r²SCAN+rVV10 gives orthorhombic potassium magnesium chloride (Pnma) a calculated electronic band gap of 5.68 eV.

HSE06+D3 gives tetragonal CuAlGeTe4 (I-4) a calculated electronic band gap of 0.71 eV.

DFT-HSE06 predicts that trigonal ThCu2P2 (P-3m1) has a calculated electronic band gap of 0.38 eV.

DFT-HSE06 gives stibioclaudetite (SbAsO3) a calculated electronic band gap of 4.54 eV.

DFT-HSE06 gives Ce6TaO12 (R-3) a calculated electronic band gap of 0.00 eV.

DFT-HSE06 predicts that tetragonal MgZrN2 (I41/amd) has a calculated electronic band gap of 1.59 eV.

G0W0 with spin-orbit coupling gives BaBS3 (P21/c) a calculated electronic band gap of 4.21 eV.

DFT-r2SCAN predicts that cubic magnesium dodecaboride (Fm-3m) has a calculated electronic band gap of 0.56 eV.

DFT-HSE06 gives tetragonal KCdAs (P4/nmm) a calculated electronic band gap of 0.83 eV.

G0W0 with spin-orbit coupling gives orthorhombic CsYZnSe3 (Cmcm) a calculated electronic band gap of 3.72 eV. As measured, it has a band gap of 2.41 eV (orthorhombic, single crystal, (010) face).

DD-RSH-CAM with spin-orbit coupling gives Na2CuTaSe4 (Fddd) a calculated electronic band gap of 3.17 eV.

vdW-DF-cx predicts that Nb2PdTe6 (C2/m) has a calculated electronic band gap of 0.00 eV.

GW (G0W0 from r²SCAN) predicts that Zn2SnGeN4 (Pmn21) (start: r²SCAN) has a calculated electronic band gap of 2.05 eV.

DFT-r2SCAN predicts that triclinic CaHf15O31 (P1) has a calculated electronic band gap of 3.60 eV.

r²SCAN+rVV10 predicts that HgBiAs (Aem2) has a calculated electronic band gap of 0.00 eV.

GW (G0W0 from r²SCAN) gives orthorhombic BeGeN2 (Pna21) (start: r²SCAN) a calculated electronic band gap of 5.60 eV. When BeGeN2 (Pmc21) is measured, the band gap is 4.9 eV (powder, diffuse reflectance).

r²SCAN+rVV10 gives Mg2O(SO4) (C2/m) a calculated electronic band gap of 5.23 eV.

DFT-HSE06 gives orthorhombic Sr2Pb (Pnma) a calculated electronic band gap of 0.28 eV.

DFT-HSE06 predicts that orthorhombic BiTiNbO6 (Pna21) has a calculated electronic band gap of 3.73 eV.

DFT-HSE06 predicts that orthorhombic SrGeSe2 (Pmc21) has a calculated electronic band gap of 1.18 eV.

HSEsol gives tetragonal KLiTe (P4/nmm) a calculated electronic band gap of 3.30 eV.

DFT-r2SCAN gives tetragonal La4Ni3RuSi4 (P-4m2) a calculated electronic band gap of 0.00 eV.

DFT-HSE06 gives monoclinic Sm3SiS6Cl (P21) (remark: 4f levels left out) a calculated electronic band gap of 2.67 eV.

G0W0 with spin-orbit coupling predicts that monoclinic CsKSnS3 (C2/m) has a calculated electronic band gap of 4.27 eV.